Within r2SCAN with spin-orbit coupling, Lu$_{2}$O$_{2}$IBr (space group P4/nmm, tetragonal) is found to have a spin splitting at the valence edge in r2SCAN of 0.000 meV, a Rashba coefficient of the valence edge in r2SCAN of 0.00 eV Å, a spin splitting at the conduction edge in r2SCAN of 0.000 meV, a Rashba coefficient of the conduction edge in r2SCAN of 0.00 eV Å and a valley splitting of the valence edge in r2SCAN of 0.000 meV.
Within r2SCAN, cesium ditungstate (space group P2$_{1}$/c, monoclinic) (remark: without LO-TO splitting) is found to have a top optical phonon of 963 cm⁻¹.
WSeBr$_{4}$ (space group I4, tetragonal) was studied in HSE06, where its calculated least direct gap equals 2.18 eV.
Within r2SCAN, SrSbH (space group P2$_{1}$/m, monoclinic) (element: Sb) is found to have a field gradient Vzz at Sb of -45.72 10²¹ V/m², an asymmetry η of the gradient at Sb of 0.13, a quadrupole coupling of ¹²¹Sb of 600.3 MHz and a frequency of ¹²¹Sb's highest NQR line of 179.4 MHz.
MgNaP (space group P6$_{3}$mc, hexagonal) was studied in a learned potential, on a structure that the potential relaxed and DFT didn't, where its volume by a learned potential, on a structure that it relaxed and DFT didn't equals 19.31 Å³ per atom, its formation energy by a learned potential, on a structure that it relaxed and DFT didn't equals -0.646 eV per atom and its energy above rivals by a learned potential, on a structure that it relaxed and DFT didn't equals 102 meV per atom.
Within r2SCAN+rVV10, BiTl$_{2}$NaCl$_{6}$ (space group Fm$\bar{3}$m, cubic) is found to have a net moment of 0.00 μB per atom.
trirutile zinc antimonate was studied in DD-r2SCANH with spin-orbit coupling, where its calculated band gap equals 3.83 eV. As measured, it has a band gap of 3.38 eV (tri-rutile, single crystal, optical absorption).
TlLaSe4 (space group P4/nbm) was studied in r2SCAN, where its energy of formation equals -1.12 eV per atom.
Within r2SCAN, clinopyroxene ZnCaGe$_{2}$O$_{6}$ is found to have a density of 4.82 g/cm³, an energy above competing phases of 10 meV/atom and a cohesive energy of 4.99 eV/atom.
Within r2SCAN, PtPdS$_{2}$ (space group Pmmm, orthorhombic) is found to have a density of 8.08 g/cm³, an energy above competing phases of 3 meV/atom and a cohesive energy of 4.43 eV/atom.
Pd$_{2}$ScH$_{2}$ (space group I4/mmm, tetragonal) was studied in a learned potential, on a structure that the potential relaxed and DFT didn't, where its volume by a learned potential, on a structure that it relaxed and DFT didn't equals 10.62 Å³ per atom, its formation energy by a learned potential, on a structure that it relaxed and DFT didn't equals -0.296 eV per atom and its energy above rivals by a learned potential, on a structure that it relaxed and DFT didn't equals 361 meV per atom.
HgThAsP (space group P3m1, trigonal) was studied in HSE06, where its calculated band gap equals 1.54 eV.